DFT results

Within r2SCAN, Zr4Si4SeS3 [I4mm] is found to have a mass density of 5.151 g cm⁻³, an average nearest-neighbor distance of 2.625 Å, a unit-cell parameter a of 5.031 Å, a length of lattice vector c of 16.62 Å, a mean bond length at the S site for 5-fold coordination of 2.747 Å and a mean bond length at the Se site for 5-fold coordination of 2.760 Å. Al (aluminum) [Cmcm] was studied in r2SCAN+D3(BJ)-ATM, where its density of electronic states g(E) within roughly 0.2 eV on either side of the Fermi level equals 0.367 states/eV per atom and its average Fermi velocity equals 13.31 10⁵ m/s. Ag3Se4Ta [P-43m] was studied in TASK, where its computed E_gap equals 2.28 eV. Within LDA, C2Ga4SSe [I-4] is found to have an atomic volume of 15.8 Å3/atom. AlRbTe2 [C2/c] (constrained to the CsAlTe2 lattice) was studied in LDA, where its computed direct band gap equals 2.088 eV. Within HSE06, Mn2Pb2S3Te [Pm] is found to have a computed E_gap of 2.02 eV. Ba2SnS4 [Ama2] was studied in r2SCAN, where its computed E_gap equals 2.99 eV. Within LDA, Au2Y [I4/mmm] is found to have an incompressibility of 128 GPa. NiPd2 [I4/mmm] was studied in BLYP, where its net spin moment equals 0.47 μ_B/atom. IrB2 (iridium diboride) [Pmmn] was studied in PBEsol, where its density of electronic states g(E) within roughly 0.2 eV on either side of the Fermi level equals 0.268 states/eV per atom, its direction-averaged Drude plasma frequency equals 5.434 eV and its directionally averaged resistivity–mean free path product equals 11.04 10⁻¹⁶ Ω m². In4AuSb5 [R3m] was studied in HSE06, where its computed E_gap equals 0.00 eV. When unstrained LiTaO3 (R3c) is measured, the band gap is 4.8 eV (powder, UV-vis diffuse reflectance). Within GW (G0W0@PBEsol), ferroelectric lithium tantalate (biaxial ε∥ = +1.6%, (10-10) plane) is found to have a computed E_gap of 5.44 eV. LiNOSn [R3m] was studied in PBEsol, where its atomic volume equals 13.2 Å3/atom. Within r2SCAN, AlAsLaP [P-4m2] (constrained to the InAlPAs lattice) is found to have a density of electronic states g(E) within roughly 0.2 eV on either side of the Fermi level of 0.106 states/eV per atom. Measurements on PbTiO3 (P4mm) find a thermal conductivity of 2 W/(m K) (single crystal). tetragonal PbTiO3 [P4mm] was studied in PBEsol, where its direction-averaged lattice contribution to the thermal conductivity at 300 K equals 4.536 W/m·K, its lattice contribution to the thermal conductivity normal to the c axis at 300 K equals 5.248 W/m·K, its lattice thermal conductivity in the c direction at 300 K equals 3.111 W/m·K and its orientation-averaged phonon thermal conductivity at 300 K for isotopically pure material equals 4.546 W/m·K. Measurements on unstrained CdSiAs2 (I-42d) find a band gap of 1.6 eV. Within PBEsol+D3(BJ), chalcopyrite cadmium silicon arsenide (biaxial ε∥ = +1%, (100) plane) is found to have a computed E_gap of 0.50 eV. Within PBEsol, HfN4Ti2Zr [I4/mmm] is found to have an atomic volume of 10.6 Å3/atom. Within PBEsol, Pb5Rh4Sn3 [P-43m] ([110] axis strained by +2.4%, remaining dimensions unchanged) (remark: without LO-TO splitting) is found to have a highest Γ-point phonon frequency of 151 cm⁻¹. Within PET-OMAD-S (machine-learned potential), NbPdRh2 [P4/mmm] is found to have a lowest zone-center optical phonon frequency (negative if imaginary) of 126.7 cm⁻¹. Within PET-OMat-S (machine-learned potential), CuAu-ordered GaAlAs2 [P-4m2] (-2.25% biaxial strain in the (100) plane, other dimensions held) is found to have an energy difference ΔE with respect to the unstrained lattice of 12.12 meV/atom and an average in-plane stress (σxx + σyy)/2 (tensile > 0) of -3.827 GPa. CsF3K2 [P-3m1] was studied in PBEsol, where its formation energy equals -2.68 eV per atom. Within OFR2, MgIn3 [I4/mmm] is found to have a density of electronic states g(E) within roughly 0.2 eV on either side of the Fermi level of 0.398 states/eV per atom and an average Fermi velocity of 12.25 10⁵ m/s. Within LDA, BrCl5Sr3 [Amm2] (remark: doubtful) is found to have a directionally averaged hole effective mass (harmonic mean) of 2.107 m_e. Br4Cs2I2SrZn [I4/mmm] was studied in PBEsol, where its directionally averaged hole effective mass (harmonic mean) equals 1.056 m_e. Within HSE06, Ca2LaY [P4mm] is found to have a formation energy of 0.04 eV per atom. HfPtSe6Zr [P3m1] (biaxial ε∥ = -0.5%, (0001) plane) was studied in r2SCAN+rVV10, where its atomic volume equals 24.0 Å3/atom. Ag2Rh3Sb [P-3m1] ((0001) biaxial strain, ε∥ = +2.4%, ε⊥ = 0) was studied in PET-OMAD-S (machine-learned potential) (remark: without LO-TO splitting), where its highest Γ-point phonon frequency equals 208 cm⁻¹. Al2Li2SSe3 [C2] was studied in PBEsol, where its isotropic aggregate VS equals 2.381 km/s and its θD from the mean sound velocity equals 282.8 K. Within N12, NbO [Pm-3m] (-0.5% uniaxial strain along [111]) (remark: without LO-TO splitting) is found to have a highest Γ-point phonon frequency of 554 cm⁻¹. Within LDA, Ca2CdO3 [P-3m1] is found to have a computed E_gap of 2.30 eV. PtS8SnZr2 [P3m1] was studied in rVV10, where its computed E_gap equals 0.54 eV. Within SOGGA11, MoN3Ti2Zr6 [C2/m] (uniaxial strain ε = -3% along [010]) is found to have an atomic volume of 16.7 Å3/atom.